LaAgO2 (R-3m) was studied in r2SCANh, where its volume equals 19 Å³ per atom.
Within r2SCANh, Ti16Sn8O47Se (Cm) is found to have a volume of 11 Å³ per atom.
Within DFT (r2SCAN), YAu3Ga2 (Imma) is found to have a volume of 19 Å³ per atom.
Tl4SnI6 (P4/mnc) was studied in r2SCAN+rVV10, where its volume equals 38 Å³ per atom.
Magnéli phase Ti8O15 was studied in DFT (r2SCAN), where its volume equals 11 Å³ per atom. Experimentally, it has a volume of 10.51 Å³/atom (diffraction).
Ni2NbSb (Fm-3m) was studied in DFT (r2SCAN), where its volume equals 15 Å³ per atom.
Within r2SCAN+rVV10, IrSb2C3O3F13 (P-1) is found to have a volume of 15 Å³ per atom. Experiment gives it a volume of 15.82 Å³/atom (103 K, diffraction).
Within hybrid DFT (HSE06), Hg8Cd7RhO16 (C2/m) is found to have a volume of 16 Å³ per atom.
Within DFT (r2SCAN), KCoN (P2_1/c) is found to have a volume of 18 Å³ per atom.
Within DFT (r2SCAN), Hf7Zr8OsO32 (P1) is found to have a volume of 11 Å³ per atom.
Within r2SCAN+U, perovskite dysprosium ferrite is found to have a volume of 11 Å³ per atom. Experiment gives DyFeO3 (Pnma) a volume of 11.31 Å³/atom (293 K, diffraction).
C2H6O2Se (C2/c) was studied in r2SCAN+rVV10, where its volume equals 10 Å³ per atom. Experimentally, it has a volume of 10.22 Å³/atom (243 K, diffraction).
Tb4CuS3 (R-3m) was studied in DFT (r2SCAN), where its volume equals 22 Å³ per atom.
CsCeCuTe4 (P4/nmm) was studied in r2SCAN+rVV10, where its volume equals 32 Å³ per atom.
Within r2SCAN+rVV10, lanthanum orthochromite (Pnma) is found to have a volume of 12 Å³ per atom. In the lab, it shows a volume of 11.71 Å³/atom (298 K, diffraction).
Within hybrid DFT (HSE06), rubidium metatitanate (Cmce) is found to have a volume of 20 Å³ per atom.
Within r2SCAN+U, Mg3NiO4 (R-3m) is found to have a volume of 9 Å³ per atom.
Within DFT (r2SCAN), Cu5S4 (P6_3/mmc) is found to have a volume of 17 Å³ per atom.
Within DFT (r2SCAN), DyHf4Ru5 (R-3m) is found to have a volume of 17 Å³ per atom.
Within DFT-PBEsol, TiTa8W2 (C2/m) is found to have a volume of 17 Å³ per atom.
Within DFT (r2SCAN), Ti2PdN (P6_3/mmc) is found to have a volume of 13 Å³ per atom.
ordered InSe0.5S2.5 (P1) was studied in r2SCAN+rVV10, where its volume equals 27 Å³ per atom.
Within DFT (r2SCAN), Cu3Ag4 (I4/mmm) is found to have a volume of 15 Å³ per atom.
Cd2MnTeO6 (P21/c) was studied in hybrid DFT (HSE06), where its volume equals 12 Å³ per atom.